{"formula": "Ir4Co5", "case": "(110) film, about 11 Å thick ({100} on the underlying cubic axes), with Rh for the outermost Co", "xc": "DFT-PBEsol", "net magnetization [Bohr magnetons per atom]": 0.37}
{"formula": "AuIn4IrSr2", "sg": "Amm2, no. 38", "case": "point defect v_Ir⁰, 32-atom supercell, elemental reference states", "xc": "DFT-r2SCAN", "formation energy [eV]": 1.03}
{"formula": "AgCoZr4", "sg": "P4/mcc, no. 124", "case": "point defect Nb_Zr, 1 of 16 replaced", "xc": "DFT-HSE06", "calculated E_gap (HOMO-LUMO) [eV]": 0.000}
{"formula": "AgAu (110) surface", "sg": "Pmma, no. 51", "case": "film thickness 12.2 Å", "xc": "v2-sregTM", "density of states within about 0.2 eV of the Fermi energy [states/eV per atom]": 0.289}
{"formula": "Ni3CuAl3", "sg": "R3m", "case": "(11-20) surface, 4.0 Å film", "xc": "DFT-r2SCAN", "density of states within about 0.2 eV of the Fermi energy [states/eV per atom]": 0.603, "near-E_F spin polarization [%]": -23.29, "largest local magnetic moment (spin contribution) [μ_B]": 0.817}
{"formula": "ordered Hf0.5Ti0.5Si2", "sg": "Pmma, no. 51", "xc": "DFT-PBEsol", "θ_D from the mean sound velocity [K]": 552.9}
{"formula": "Mg4Hf4Sb3As", "sg": "Amm2", "xc": "PET-OMat-S (machine-learned potential)", "bulk modulus B [GPa]": 67}
{"formula": "MgIn9Ga2", "sg": "P4/mmm", "case": "Tl substituting for Ga, 1 in 4", "xc": "DFT-HSE06", "density of states within about 0.4 eV of the Fermi energy [states/eV per atom]": 0.377}
{"formula": "Al3NiPtRh", "sg": "P4mm, no. 99", "xc": "DFT-r2SCAN", "a [Å]": 2.940, "lattice constant c [Å]": 9.111, "crystal density [g/cm^3]": 9.229, "mean nearest-neighbour (NN) spacing [Å]": 2.544, "smallest interatomic separation [Å]": 2.499}
{"formula": "Al3Ni2PdZr3", "sg": "P-62m, no. 189", "xc": "TM", "calculated bandgap energy [eV]": 0.00}
{"formula": "CdRb2S4Zn2", "sg": "C2/m, no. 12", "case": "point defect Cd_Zn⁰, 36-atom supercell, elemental reference states", "xc": "DFT-HSE06", "remark": "doubtful: it includes the strain energy of another functional's geometry", "formation energy [eV]": 0.53}
{"formula": "In4MgNi2 (10-11) surface", "sg": "R-3m, no. 166", "case": "film thickness 11.1 Å", "xc": "DFT-r2SCAN", "calculated bandgap energy [eV]": 0.00}
{"formula": "Al3GaIn2Sb6", "sg": "P-4m2, no. 115", "case": "point defect Al_i⁰, 24-atom supercell, elemental reference states", "xc": "SevenNet-0 (machine-learned potential)", "formation energy [eV]": 1.41}
{"formula": "CaHf4S8", "sg": "R-3m, no. 166", "case": "point defect Ti_Hf (site 1 of 2), 1 of 8 replaced", "xc": "MACE-MPA-0 (machine-learned potential)", "substitution energy [eV]": 0.53}
{"formula": "ordered AlP0.5Sb0.5 (11-20) surface", "sg": "R3m, no. 160", "case": "film thickness 6.2 Å", "xc": "DFT-HSE06", "mean nearest-neighbour (NN) spacing [Å]": 2.456, "film thickness (nucleus to nucleus) [Å]": 4.971, "smallest interatomic separation [Å]": 2.316}
{"formula": "C2N4Nb5Ti", "sg": "P1, no. 1", "xc": "BEEF-vdW", "density of states within about 0.4 eV of the Fermi energy [states/eV per atom]": 0.411}
{"formula": "Ag9BiIn2", "sg": "P4/mmm, no. 123", "xc": "MVS", "density of states within about 0.4 eV of the Fermi energy [states/eV per atom]": 0.273}
{"formula": "Ga2NiRh3", "sg": "P-3m1, no. 164", "xc": "DFT-PBEsol", "c13 [GPa]": 139.3, "c33 [GPa]": 362.3, "c44 [GPa]": 67.71, "largest local magnetic moment (spin contribution) [μ_B]": 0.469, "Poisson's ratio (Voigt–Reuss–Hill average)": 0.353, "polycrystalline longitudinal elastic wave velocity v_l [km s⁻¹]": 5.415}
{"formula": "CaPtZn3", "sg": "Cmcm", "case": "(110) surface, 15.4 Å film", "xc": "DFT-PBEsol", "surface energy [J/m^2]": 1.06}
{"formula": "Au2IrMg3", "sg": "P4/mmm, no. 123", "case": "point defect Cd_Mg (next to 4 Au, 4 Ir and 6 Mg), 1 of 12 replaced", "xc": "optB88-vdW", "density of states within about 0.4 eV of the Fermi energy [states/eV per atom]": 0.305}
{"formula": "Au6HgInMg4", "sg": "P2/m, no. 10", "xc": "DFT-r2SCAN", "average volume per atom [Å³ per atom]": 18.2}
{"formula": "tribarium tungstate", "sg": "C2/m, no. 12", "case": "point defect As_O (3-fold site), 1 of 24 replaced", "xc": "DFT-HSE06", "calculated largest eigenvalue gap in the neighborhood of the Fermi level [eV]": 1.680, "calculated E_gap (HOMO-LUMO) [eV]": 1.680, "total spin magnetic moment of the cell [μ_B]": 1, "largest local magnetic moment (spin contribution) [μ_B]": 0.514}
{"formula": "pseudobrookite magnesium dititanate", "xc": "DFT-PBEsol", "a [Å]": 3.724, "b-axis lattice constant [Å]": 9.712, "lattice constant c [Å]": 9.994, "expt.": "a = 3.745, b = 9.728, c = 9.99 Å (diffraction, on the paper's own axes)"}
{"formula": "CaN2Ta (10-10) surface", "sg": "R-3m, no. 166", "case": "film thickness 5.4 Å", "xc": "DFT (LDA)", "density of states within about 0.2 eV of the Fermi energy [states/eV per atom]": 0.348}